Ag$_{4}$Ni$_{5}$ in I4/mmm by MACE-MPA-0 (machine-learned potential) => lowest Γ-point phonon frequency excluding acoustic modes (imaginary reported as negative) 49.95 cm^-1
TaCo3Si5 in Imm2 by DFT-r2SCAN => ΔE$_{f}$ -0.38 eV per atom
Mg3ZnSTeSe2 in Amm2 by DFT-r2SCAN => cell volume per atom 26.1 Å3/atom
ilmenite nickel(II) titanate, at a pressure of 4 GPa by DFT-r2SCAN => relative volume change -1.887 %
VCu$_{8}$ in I4/mmm by r2SCAN+D3(BJ) (remark: not the ground state) => ΔE$_{f}$ 0.09 eV per atom
Mg$_{3}$Pd$_{4}$Ga$_{2}$ in P$\bar{3}$m1, (0001) in-plane biaxial strain of -2.4% by HSE12 => density of electronic states g(E) within roughly 0.2 eV on either side of the Fermi level 0.280 states/eV per atom, half-trace of the in-plane stress tensor (compression negative) -6.502 GPa
dhcp aluminum, (0001) in-plane biaxial strain of +0.75% by DFT-PBEsol => lowest Γ-point phonon frequency excluding acoustic modes (imaginary reported as negative) 85.19 cm^-1
In$_{5}$N$_{2}$Sb$_{3}$ in Cm by DFT-r2SCAN => ΔE$_{f}$ 0.06 eV per atom
SnTiSe3Te in Cm by r2SCAN-L => computed VBM–CBM gap 0.00 eV
Nb$_{4}$InAlC$_{2}$ in P$\bar{6}$m2 by DFT (LDA) => ΔE$_{f}$ -0.55 eV per atom
In$_{2}$Al$_{3}$AsSb$_{4}$ in R3m, at the lattice parameters of In$_{2}$Ga$_{3}$AsSb$_{4}$ by DFT-HSE06 => computed VBM–CBM gap 0.56 eV
Mg$_{2}$Cd$_{3}$S$_{4}$Se in I$\bar{4}$m2 by PET-OMat-S (machine-learned potential) => single-crystal elastic constant C44 25.60 GPa, polycrystalline Poisson's ratio ν (Hill average) 0.346, polycrystalline longitudinal sound velocity 4.442 km/s, S-wave velocity of the polycrystalline material 2.157 km/s, elastic Debye temperature θ$_{D}$ 244.7 K
CsPbBr3 in P4/mbm by DFT-PBEsol => cell volume per atom 39.2 Å3/atom; vs experiment: CsPbBr3 (Pnma): volume = 39.83 Å³/atom (diffraction)
PbLa2ZrO6 in R32 by MGGAC => computed smallest valence-to-conduction band gap at the same k-point 2.103 eV
KBa2O6I in Fm-3m by BEEF-vdW => electron band mass 0.57 m_0
Pt$_{7}$Ni in Fm$\bar{3}$m by EAM (force field) (remark: without LO-TO splitting) => highest-frequency Γ mode without LO–TO splitting 189 cm^-1
Sr$_{2}$RhCoN in P4/mmm by DFT-PBEsol => magnetic moment 0.30 μB per atom
KO$_{4}$Cl in P4$_{2}$/nmc by DFT-PBEsol => one-third of the trace of the high-frequency dielectric tensor 2.200, direction-averaged n(0) 1.483, optical birefringence (extraordinary minus ordinary) 0.003; vs experiment: KO4Cl (orthorhombic, Pnma): refractive index = 1.4737
indium monosulfide in Pnnm, +1.5% [001] uniaxial strain, lateral dimensions fixed by GLLB-SC (remark: doubtful: a control may not isolate what it is meant to, or may not be quite as described) => direction-averaged hole mass m$_{h}$ (harmonic mean) 0.779 m_0
In$_{6}$AlAs$_{7}$ in R3m by mBEEF (remark: doubtful: it includes the strain energy of another functional's geometry) => ΔE$_{f}$ -0.37 eV per atom
BaCu$_{2}$O$_{2}$ in I4$_{1}$/amd, (110) in-plane biaxial strain of -1.5% by DFT-HSE06 => computed smallest valence-to-conduction band gap at the same k-point 2.527 eV, E$_{strain}$ 2.701 meV/atom, half-trace of the in-plane stress tensor (compression negative) -1.665 GPa
Cs$_{3}$RbNa$_{2}$BiAs in P3m1 by HSE12s => computed VBM–CBM gap 0.53 eV
Sn$_{5}$SiGe$_{6}$ in P3m1 by PET-OMAD-S (machine-learned potential) (remark: without LO-TO splitting) => highest-frequency Γ mode without LO–TO splitting 330 cm^-1
TiVN$_{2}$ in C2/m, +1.5% uniaxial strain parallel to [001] by DFT-r2SCAN => cell volume per atom 9.2 Å3/atom
KMgCuO$_{2}$ in P2/c by HLE16 => electron band mass 0.80 m_0
Pb2CdBeSe4 in P3m1 by DFT-PBEsol => electron band mass 0.69 m_0
Ba$_{2}$NiAs$_{2}$ in I4/mmm by DFT-r2SCAN => cell volume per atom 34.2 Å3/atom
Li$_{3}$BiO$_{4}$ in I$\bar{4}$2m by DFT-PBEsol => calculated density 5.109 g cm⁻³, mean NN distance 1.972 angstrom, cell parameter a 4.577 angstrom, c 9.118 angstrom, mean bond length between the Bi site and its 4 nearest neighbours 2.016 angstrom
Ba2Cu2NiO2Se2 in I4/mmm by SevenNet-l3i5 (machine-learned potential) => single-crystal elastic constant C44 28.10 GPa, polycrystalline Poisson's ratio ν (Hill average) 0.301, polycrystalline longitudinal sound velocity 4.072 km/s, S-wave velocity of the polycrystalline material 2.171 km/s, elastic Debye temperature θ$_{D}$ 270.9 K; vs experiment: Debye temperature = 221 K (polycrystal, calorimetric, T³ term of a βT³ + δT⁵ fit to the heat capacity at 2–15 K)
NbMoAlC in P$\bar{3}$m1 by MS0 => ΔE$_{f}$ -0.31 eV per atom
Ti4N3 in I4/mmm by N12 => density of electronic states g(E) within roughly 0.2 eV on either side of the Fermi level 0.548 states/eV per atom
ordered Cd$_{0.25}$Hg$_{0.75}$Te in Pmn2$_{1}$, (001) in-plane biaxial strain of -2.25% by M06-SX => computed VBM–CBM gap 0.45 eV